Computed values

| Crystal | Symmetry | System | Functional | Remark | Average volume per atom [Å³/atom] | experiment |
|---|---|---|---|---|---|---|
| Ir5Pt3 | I-4m2 | - | MACE-MPA-0 (machine-learned potential) | - | 14.7 | - |
| face-centered cubic Au | - | uniaxial strain ε = +2.4% along [110] | DFT-PBEsol | - | 17.0 | unstrained Au (Fm-3m): volume = 16.88 Å³/atom (293 K, diffraction) |
| alpha-CF4 | - | at 6 GPa | HSE06+D3 | - | 9.9 | CF4 (C2/c) at ambient pressure: volume = 13.32 Å³/atom (diffraction) |
| Mn3Fe3Co2Ni2 | P4mm | - | DFT-PBEsol | doubtful | 10.4 | - |
| hexagonal Mg3Y3RhCuZn | P-62m, #189 | - | PET-OMat-S (machine-learned potential) | - | 21.7 | - |
| rhombohedral Rb2KAu3Sb2 | R-3m, #166 | - | DFT-r2SCAN | - | 33.1 | - |
| orthorhombic GaAlPAs | Pmm2, #25 | at 3 GPa | DFT-PBEsol | - | 20.8 | - |
| monoclinic Ti6P2O | C2/m, #12 | - | DFT-PBEsol | - | 13.4 | - |
| monoclinic Co2FeNi6 | C2/m, #12 | - | DFT-PBEsol | - | 10.5 | - |
| rhombohedral Na2LiWO3Cl3 | R3, #146 | - | PET-OMAD-S (machine-learned potential) | - | 17.0 | - |
| Mo3S2Te4 | P3m1 | at 4.5 GPa | vdW-DF-cx | - | 21.5 | - |
| tetragonal CuAlTe2 | P4_2/m, #84 | - | DFT-PBEsol | - | 29.8 | - |
| cubic perovskite BaTiO3 | - | (001) plane strained biaxially by -0.8% | PET-MAD-S 1.6 (machine-learned potential) | - | 12.6 | unstrained BaTiO3 (Pm-3m): volume = 12.86 Å³/atom (diffraction) |
| orthorhombic Nb8Sn3AuC4 | Imm2, #44 | at 1.5 GPa | PET-OMAD-S (machine-learned potential) | - | 15.2 | - |
| Ge5Si7C4 | Pm | at 10 GPa | PET-OMAD-S (machine-learned potential) | - | 14.3 | - |
| monoclinic C4H10Se | P2_1, #4 | at 2 GPa | rVV10 | - | 8.2 | - |
| Sn2HfSe5S | Cm | - | rev-vdW-DF2 | - | 25.6 | - |
| TiNbCo2Cu | Ama2 | - | DFT-HSE06 | - | 13.4 | - |
| orthorhombic CuNi | Pmma, #51 | - | SevenNet-l3i5 (machine-learned potential) | - | 11.3 | - |
| trigonal TiV3Sn2Ge2 | P3m1, #156 | - | DFT (LDA) | - | 16.8 | - |
| tetragonal YLu2As3 | I4/mmm, #139 | - | DFT-PBEsol | - | 22.7 | - |
| rhombohedral Y3AlO6 | R3, #146 | at 3 GPa | DFT-r2SCAN | - | 12.3 | - |
| tetragonal Ca3Fe2O5Cl2 | I4/mmm, #139 | - | DFT-r2SCAN | - | 14.4 | - |
| Ruddlesden-Popper Ba4Zr3S10 | I4/mmm, #139 | uniaxial strain ε = +3% along [110] | PBE0 | - | 26.6 | - |